DFT results

TiSb2O6F2 (P-3); rVV10; formation energy: -1.89 eV per atom
InScO3 (P63/mmc); PBEsol; elastic constant C33: 252.3 GPa; elastic constant C44: 63.65 GPa; Poisson's ratio (Hill average): 0.336; longitudinal speed of sound in a polycrystal: 6.756 km/s; transverse speed of sound in a polycrystal: 3.357 km/s; elastic Debye temperature: 479.8 K
orthorhombic TiPd martensite; PET-OMat-S (machine-learned potential); lowest optical phonon at the zone centre (negative if imaginary): 87.60 cm⁻¹
HfSe3 (P2_1/m), -0.5% isotropic strain within the (001) plane; r2SCAN+D3(BJ); volume: 23.4 Å³ per atom
zincblende Si0.5Ge0.5; rSCAN; formation energy: 0.02 eV per atom
BaAuPb3 (I4mm); PBEsol; lowest optical phonon at the zone centre (negative if imaginary): 26.77 cm⁻¹
Y3CuO6 (P-1); LDA; formation energy: -3.15 eV per atom
BiPSe2I2 (Pm); RPA@r2SCAN; formation energy: -0.27 eV per atom
Mg8SeSTe6 (Pm), +1% uniaxial strain along [010]; r2SCAN; volume: 31.3 Å³ per atom
ZrRhPdAu (Pmmm); LDA; formation energy: -0.77 eV per atom
Na2H2ClF3 (Pm), +1.5% isotropic strain within the (001) plane; r2SCAN+rVV10; calculated smallest direct gap: 5.361 eV
ordered CsCd0.5Hg0.5Sb (P-6m2), lattice fixed to that of Rb2CdHgSb2; r2SCAN; mean distance to the nearest neighbour: 3.176 Å; mean distance from the Cs site to its 12 nearest neighbours: 3.926 Å
alpha-GeSe (Pnma), -1% biaxial strain in the (001) plane; r2SCAN+rVV10 (remark: without LO-TO splitting); highest zone-center phonon: 238 cm⁻¹; vs expt.: unstrained GeSe (gamma, hexagonal layered, P63mc): highest zone-centre phonon = 269 cm⁻¹ (Raman spectroscopy)
Rb3Ag3Sb2 (R-3m); r2SCAN; electron effective mass: 0.34 electron masses
Sn2AsS (R-3m); BEEF-vdW; density of states within about 0.2 eV of the Fermi level: 0.576 states/eV per atom
La3As2P (P-3m1); MACE-MPA-0 (machine-learned potential); lowest optical phonon at the zone centre (negative if imaginary): 79.21 cm⁻¹